DFT results

At the DFT-r2SCAN level, CuP2 in P21/c shows a formation energy of -0.17 eV/atom. In the lab, it shows a formation enthalpy of -121 kJ/mol (298 K). According to MACE-MPA-0 (a learned potential that was trained on PBE), at its own relaxed structure and not DFT's, K₂Si₂O₅ in Cc, #9 has a volume of 16.1 Å³/atom. Experiment gives it a volume of 15.15 Å³/atom (150 K, diffraction). According to LAK, quartz-type GaAsO₄ has a lattice constant a of 5.009 Å and a lattice constant c of 11.473 Å. In experiments on it, a = 5 Å (low quartz type). At the RPBE level, BaFeF₄ in Cmc2₁, #36 shows a volume of 16.9 Å³/atom. When it is measured, the volume is 15.33 Å³/atom (diffraction). According to vdW-DF3-opt2, Nb₂SnC MAX phase has an isotropic shear modulus of 84.6 GPa, an isotropic Young's modulus of 218 GPa, an isotropic Poisson's ratio of 0.287, an elastic constant C11 of 264 GPa, an elastic constant C12 of 104 GPa and an elastic constant C13 of 133 GPa. When it is measured, the Young's modulus is 216 GPa. At the DFT-HSE06 level, GdSi in Pnma, #62 shows a spin moment of Gd of 7.19 μB. At the BLYP level, MgAl₂O₄ spinel in Fd-3m, #227 shows an isotropic shear modulus of 99.7 GPa, an isotropic Young's modulus of 251 GPa, an isotropic Poisson's ratio of 0.261, an elastic constant C11 of 252 GPa, an elastic constant C12 of 137 GPa and an elastic constant C13 of 137 GPa. When MgAl2O4 (Fd-3m) is measured, the shear modulus is 109 GPa (spinel), the Young's modulus is 238 GPa (spinel, ceramic, 5% porosity), the Poisson's ratio is 0.28 (300 K, isotropic, derived from measured elastic moduli), the C11 is 282.9 GPa (spinel, single crystal, MHz ultrasonics) and the C12 is 153 GPa (cubic, single crystal). According to AM05, Cs₂Ba₃(P₂O₇)₂ in P2₁2₁2₁, #19 has a lattice constant a of 8.978 Å, a lattice constant b of 9.789 Å and a lattice constant c of 18.796 Å. Experimentally, Cs2Ba3(P2O7)2 (P212121) has a = 9.017, b = 9.606, c = 18.689 Å (296 K, diffraction, on the paper's own axes). At the r2SCAN0 level, Sm-211 (BaSm₂CuO₅) shows a volume of 14.2 Å³/atom. When BaSm2CuO5 (Pnma) is measured, the volume is 14.42 Å³/atom (diffraction). According to r2SCAN+D3, with HSE06's ε∞, BaMnO₃ in P6₃mc, #186 has a static dielectric constant of 34.7. According to vdW-DF2, half-Heusler HfNiSn in F-43m, #216 has a bulk modulus of 106 GPa. According to r2SCAN+D3, rock-salt EuSe in Fm-3m, #225 has an elastic constant C33 of 131 GPa, an elastic constant C44 of 24.4 GPa and an elastic constant C66 of 24.4 GPa. In the lab, it shows a C44 of 22.8 GPa (NaCl type, single crystal). At the MS2 level, Nb3Se5Cl7 in P21/m shows a volume of 27.9 Å³/atom. In experiments on it, the volume is 24.81 Å³/atom (diffraction). At the RPBE level, Sr₂YNbO₆ in P2₁/c, #14 shows an electronic permittivity of 4.54. According to DFT-PBEsol, rock-salt VO has a volume of 9.2 Å³/atom. Measurements on it find a volume of 8.74 Å³/atom (diffraction). At the DFT-HSE06 level, Ba₂GdNbO₆ double perovskite in I4/m, #87 (r2SCAN-D4 optimized structure) (remark: on the structure from r²SCAN+D4) shows an electronic permittivity of 4.27. At the revPBE level, ThRh₃ in Pm-3m, #221 shows a net magnetic moment of 0.00 μB/atom. At the optB88-vdW level, LiBO₂ in P2₁/c, #14 shows a lattice constant a of 5.852 Å, a lattice constant b of 4.385 Å, a lattice constant c of 6.390 Å and a cell angle β of 115.30 degrees. Experiment gives it a = 5.853, b = 4.346 Å (monoclinic, infinite BO2 chains, single crystal, P2_1/c setting, single-crystal XRD, on the paper's own axes). According to PBE0, Cu2CoSnS4 in I-42m has a spin moment of Co of 2.51 μB. At the DD-RSH-CAM with spin-orbit coupling level, chalcopyrite ZnGeP₂ (geometry: r2SCAN) shows a computed band gap of 1.89 eV. In experiments on it, the band gap is 2.2 eV. According to RPBE, pyrite FeS₂ has a lattice constant a of 5.447 Å. Experiment gives FeS2 (Pa-3) a = 5.418 Å (pyrite). At the mTASK level, CsB₃O₅ in P2₁2₁2₁, #19 (geometry: r2SCAN) shows a computed least direct gap of 9.52 eV. Experiment gives it an optical gap of 7.42 eV (absorption edge). According to QSGW, Cs₃Bi₂Br₉ in P-3m1, #164 (at the r2SCAN+rVV10 geometry) has a computed least direct gap of 4.74 eV. In experiments on it, the optical gap is 2.66 eV (powder, diffuse reflectance). According to AM05, KNb₃O₈ in Cmcm, #63 has a volume of 15.3 Å³/atom. In the lab, it shows a volume of 14.91 Å³/atom (diffraction). According to vdW-DF2, filled skutterudite PrFe₄P₁₂ has a formation energy of -0.38 eV/atom. According to revPBE+D3, Sm2Mn3Sb4S12 in C2/m (remark: D3 may have made this false) has a formation energy of -0.97 eV/atom. According to HISS, IrSe2 in Pnma (on the r2SCAN structure) has a computed band gap of 0.97 eV. In the lab, it shows an optical gap of 1.0 eV (298 K, approximate). At the BLYP level, Heusler Mn₂VAl shows a lattice constant a of 5.870 Å. In the lab, it shows a = 5.897 Å (L2_1 Heusler, polycrystal, 298 K, annealed, X-ray diffraction). According to DFT-PBEsol, WCl₄ in C2/m, #12 has a lattice constant a of 12.242 Å, a lattice constant b of 6.403 Å, a lattice constant c of 8.386 Å and a cell angle β of 130.93 degrees. Measurements on it find a = 11.782, b = 6.475, c = 8.062 Å (single crystal, single-crystal X-ray diffraction, on the paper's own axes). According to rVV10, C14 ScFe2 in P63/mmc has a formation energy of -0.27 eV/atom. At the RPBE level, LaOs2 in P63/mmc shows a spin moment of Os of 0.00 μB. According to r2SCAN+D3, weissbergite (TlSbS2) in P-1 has a static dielectric constant of 48.3. When it is measured, the static permittivity is 11.891 (300 K).